We ran HSE06 on Na3VTe4 (space group R3m) and found that its computed energy band gap is 0.9 eV.
We ran HSE06 on the (11-20) surface of TaSn2 (space group P6_222, No. 180) (film thickness 11.6 Å) and found that its computed energy band gap is 0.0 eV.
When a free-standing 2D crystal of platinum ditelluride (space group P6_3mc, No. 186) (4-layer-thick film) is calculated with HSE06+D3(BJ), the computed energy band gap is 0.0 eV. As measured, PtTe2 (1T monolayer, P-3m1) has a band gap of 0.51 eV (monolayer, film, scanning tunneling spectroscopy).
When the (10-10) surface of Sc4Rh2CoPd (space group R-3m, No. 166) (film thickness 6.5 Å) is calculated with HISS, the computed energy band gap is 0.0 eV.
We ran HSE06 on a free-standing 2D crystal of Zr3NbS8 (space group R-3m, No. 166) (1L nanosheet) and found that its computed energy band gap is 0.0 eV.
We ran r2SCAN+rVV10 on a free-standing 2D crystal of YGaI4 (space group C2/m, No. 12) (3-layer-thick film) and found that its computed energy band gap is 1.4 eV.
When ordered MgS0.6Te0.4 (space group Immm, No. 71) is calculated with CAM-B3LYP, the computed energy band gap is 3.8 eV.
When a (10-10) slab of Co3AuSn2 (thickness ≈ 11 Å, indices referred to the ordered cell, Si substituted for the outermost Sn) is calculated with PBEsol+DMFT, the computed energy band gap is 0.0 eV.